ZrVO4 (No. 15) by r²SCAN+U -> ΔH_f -3.15 eV atom⁻¹
HgGa2Se3 (No. 12) by r2SCAN -> calculated smallest valence-to-conduction band separation at the same k-point 1.50 eV
ordered Mg0.8Cd0.2Se (No. 82), temperature: 300 by r²SCAN+rVV10 -> r2SCAN-BTE phonon thermal conductivity at 300 K, maximised over all directions 7.56 W m-1 K-1, isotope-pure κ_ph at T = 300 K, averaged over directions (BTE, r2SCAN) 7.46 W m-1 K-1, Γ_4ph/Γ_total of heat-carrying phonons at 300 K (r2SCAN, BTE) 13.1 %, mean free path above which phonons carry half of the heat at 300 K (Boltzmann transport, r²SCAN) 139.6 nm, r2SCAN phonon thermal conductivity in the a direction at 300 K from Boltzmann transport theory 7.56 W m-1 K-1, component of the lattice thermal conductivity tensor along b at 300 K (DFT-r2SCAN, BTE) 7.56 W m-1 K-1
PbBPO5 (P3121) by r²SCANh -> average volume per atom 11.8 Å3/atom; vs experimental value: volume = 11.55 Å³/atom (diffraction)
Sr6HfO8 (No. 225), gap: G0W0, wavelength: 193, thickness: 500 by an independent-particle absorption spectrum (r²SCAN, shifted to G0W0's gap) -> calculated absorption onset offset E_onset − E_g 0.01 eV, refractive index at a wavelength of 193 nm 2.32, 193 nm birefringence 0.000
Mn4Sb2O9 (No. 165) by r2SCAN -> ρ 5.74 g/cm^3, decomposition energy (negative if stable) 77 meV per atom, cohesive energy (E_coh) 4.68 eV atom⁻¹
SrBiO2I (No. 63) by HSE06 with spin-orbit coupling -> signed inversion gap at the HSE06 level (positive if normal, negative if inverted) 4.21 eV, HSE06 band gap including spin–orbit coupling 3.62 eV, topological energy gap from the HSE06 hybrid functional 0.00 eV
Cu2TeSe2 (11-1) (No. 12) by r²SCAN+rVV10 (remark: perhaps lowered by a distortion) -> surface energy σ 0.15 J m-2
Zr2CoNi (No. 38) by r2SCAN -> calculated energy band gap 0.00 eV
α-gallia by r2SCAN -> calculated Kane energy parameter of the lowest vertical band-to-band transition 4.58 eV
MgHg2CdSe4 (No. 121) by r²SCAN+rVV10 -> ΔH_f -0.65 eV atom⁻¹
Lu2Mo4O15 (P21/c) by G0W0 with the Bethe-Salpeter equation (from r²SCAN) -> G0W0-BSE energy of the first direct exciton 4.22 eV